isotropic Eliashberg theory in PBEsol gives B2 YRh in Pm-3m a superconducting temperature by isotropic Eliashberg theory of 0.0 K.

r2SCAN+rVV10 predicts that RbBrCl4 in C2/m has a computed Kane energy of the transition across the least direct gap of 0.00 eV.

r2SCAN predicts that ordered K0.5Li0.5I in Pna2_1 has a computed least direct gap of 4.54 eV.

PBEsol, from the optical spectrum gives Re1 Tc1 Ti1 in Cmcm (wavelength: 633, thickness: 10) a plasma energy of the free electrons of 5.65 eV.

r2SCAN+rVV10 predicts that KNa2Nb3O9 in P3c1 has a static permittivity of 46.6.

r2SCAN+rVV10 gives cubic KTO a hole mass in the heaviest direction of 1.995 mₑ, a holes' distance to the next band at their edge of 0.00 eV and a complexity factor of the electrons of 7.6.

r2SCAN+D4 predicts that zircon-type LuPO4 in I41/amd has a volume of 11.4 Å³/atom. As measured, it has a volume of 11.45 Å³/atom (diffraction).

r2SCAN predicts that Mg1 S4 Sn1 Sr1 in I-4 has a hole mass in the heaviest direction of 2.22 mₑ, a holes' distance to the next band at their edge of 0.36 eV, a least vertical distance from the electrons' band to the next, near its edge of 1.26 eV, a holes' least distance to the next band, among the states near their edge of 0.28 eV, a distance from the electrons' edge to the other spin's of 0.00 eV and a distance from the holes' edge to the other spin's of 0.00 eV.

HSE06 predicts that ordered MnSe0.5S0.5 in P6_3/mmc has a computed band gap of 2.12 eV.

PBEsol gives Cl1 O2 Os1 in P4/mmm an energy of formation of -0.83 eV/atom.

PBE gives N1 O3 Pa2 in P-4m2 a net moment of 0.16 μB/atom.

HSE06 gives Bi1 Br1 Ca1 O2 in P2_1/m (remark: without LO-TO splitting) a top optical phonon of 581 cm-1.

PBE with spin-orbit coupling, by independent particles and with the shift to r2SCAN+rVV10's gap, where absorption reaches 1 per μm predicts that germanium monoselenide (GeSe) in Cmcm (gap: own, wavelength: 589, thickness: 500) (remark: by direct transitions alone, 0.40 eV above the indirect gap) has a photon energy at which absorption reaches 1 per μm with spin-orbit coupling of 0.89 eV.

PBEsol gives SnTe2 in P-3m1 a density of 6.87 g/cm³ and a states at Fermi level of 0.53 per eV per atom.

a learned potential, harmonic, on a structure that the potential relaxed and DFT didn't gives Be2 Cu1 Te4 Tl1 in Pc a lowest optical phonon at Γ (negative if imaginary) by a learned potential of 37 cm⁻¹, a highest phonon at Γ without the LO shift by a learned potential of 492 cm⁻¹, a lowest phonon among the waves that double the cell (negative if imaginary) by a learned potential of 32 cm⁻¹, a most imaginary phonon (negative, or 0 if there is none) by a learned potential of 0 cm⁻¹, a top of the phonon spectrum by a learned potential of 502 cm⁻¹ and a mean phonon frequency by a learned potential of 195 cm⁻¹.

r2SCAN predicts that Ge1 Pt1 Se1 in Pca2_1 has a net moment of 0.00 μB/atom.